Calculated properties

Compound; Space group; System; Functional; Remark; Result; experiment
HfMoSe4; -; nanosheet; DFT-PBE; -; DOS within ~0.2 eV of EF 0.530 states/eV per atom; -
rhombohedral Hf3CN; R-3, #148; -; SCAN; -; theoretical bandgap energy 0.00 eV; -
tetragonal TiNiSi2; P4/mmm, #123; -; DFT-r2SCAN; -; ΔHf -0.48 eV per atom; -
tetragonal Ba2ZrSnO6; P4/mmm, #123; -; HSE06@PBE; -; theoretical direct band gap 4.883 eV; BaZr0.5Sn0.5O3 (alloy, Pm-3m): band gap = 4.2 eV (UV-vis diffuse reflectance at room temperature)
orthorhombic TaNbN2; Pmma, #51; under uniaxial strain of +1% in the [010] direction; RPBE; -; "DOS within ~0.2 eV of EF 0.192 states/eV per atom; elastic strain energy 1.533 meV per atom; σ_uniaxial (tensile > 0) 4.742 GPa"; -
tetragonal PbAl2HfO6; P4/mmm, #123; -; DFT-PBEsol; doubtful; hole eff. mass (directional harmonic avg.) 0.460 mₑ; -
trigonal MgZnO2; P3m1, #156; -; DFT-PBE; -; average electron effective mass 0.26 mₑ; -
PbNi3SnS2; R-3m; -1.2% biaxial strain in the (0001) plane; DFT-PBE; -; "a-axis length 5.458 angstrom; lattice parameter c 14.14 angstrom; crystal density 7.731 g/cm3; mean nearest-neighbour distance 2.364 angstrom; shortest bond length from Sn to its first coordination sphere 2.729 angstrom; longest Sn–neighbour distance in the first coordination sphere 2.729 angstrom"; -
GaAlN2; R-3m; at 6 GPa; rSCAN; -; theoretical bandgap energy 3.14 eV; -
hcp Ni; P63/mmc, #194; -; WC; doubtful; average Fermi velocity 2.100 10⁵ m/s; -
spinel Si3N4; -; -; DFT-r2SCAN; doubtful: it includes the strain energy of another functional's geometry; ΔHf -1.06 eV per atom; formation enthalpy = -776 kJ/mol (powder, oxide melt drop solution calorimetry)
B2 WMo; -; under uniaxial strain of -1.5% in the [111] direction; LDA (VWN); -; DOS within ~0.2 eV of EF 0.538 states/eV per atom; -
anatase-type ZrO2; I41/amd, #141; -; DFT-PBEsol; -; "min. optical phonon freq. at Γ (imag. as negative) 128.2 1/cm; average electronic part of the relative permittivity 4.477; direction-averaged n(0) 2.116; refractive index difference ne − no -0.048"; "ZrO2 (baddeleyite, P21/c): size of the birefringence = 0.07 (greatest minus least index); ZrO2 (phase not stated): electronic permittivity = 4.8 (refractive index squared), refractive index = 2.13"
monoclinic Al8P7As; Cm, #8; -; DFT-r2SCAN; -; "crystal density 2.537 g/cm3; mean nearest-neighbour distance 2.373 angstrom; a-axis length 13.47 angstrom; cell parameter along the b axis 7.774 angstrom; lattice parameter c 6.732 angstrom; angle between the a and c axes of the conventional cell 109.5 degrees"; -
monoclinic IrNi7Ge2Si6; Pm, #6; -; DFT-PBE; -; ΔHf -0.47 eV per atom; -
monoclinic HfNiGeSi; Pm, #6; under biaxial strain of +1.2% in the (001) plane; PET-OMat-S (machine-learned potential); -; "elastic strain energy 2.143 meV per atom; average in-plane normal stress (+ tensile, − compressive) 1.740 GPa"; -
Al3PAsSb; P3m1; -3% biaxial strain in the (0001) plane; DFT-r2SCAN; -; mean atomic volume 23.0 Å³ per atom; -
trigonal TaSi5C6; P3m1, #156; under biaxial strain of -0.8% in the (11-20) plane; DFT-PBEsol; -; mean atomic volume 10.8 Å³ per atom; -
trigonal Co2Ag2AlP; P3m1, #156; -; DFT (LDA); doubtful: it includes the strain energy of another functional's geometry; ΔHf -0.03 eV per atom; -
Janus SnSSe; P3m1; -; PET-MAD-S 1.6+D3(BJ) (machine-learned potential); -; "isotropic shear modulus μ (Hill approximation) 20.78 GPa; Young's modulus (Voigt–Reuss–Hill average) 52.75 GPa; second-order elastic constant C11 116.4 GPa; second-order elastic constant C12 41.90 GPa; second-order elastic constant C13 14.47 GPa; second-order elastic constant C33 35.99 GPa"; -
GeInSbSe4; I-4m2; -; SevenNet-0 (machine-learned potential); -; mean atomic volume 26.4 Å³ per atom; -
orthorhombic SiZrO4; Cmmm, #65; under an applied pressure of 3 GPa; DFT-PBEsol; -; mean atomic volume 10.2 Å³ per atom; SiZrO4 (I41/amd) at ambient pressure: volume = 10.91 Å³/atom (diffraction)
monoclinic Pd2Se3S; P21, #4; under uniaxial strain of +0.5% in the [010] direction; rev-vdW-DF2; -; "longest S–neighbour distance in the first coordination sphere 2.389 angstrom; mean ε_trans -0.326 %"; -
orthorhombic Pb2BiTaO6; Pmm2, #25; under an applied pressure of 1.5 GPa; rev-vdW-DF2; doubtful; hole eff. mass (directional harmonic avg.) 1.543 mₑ; -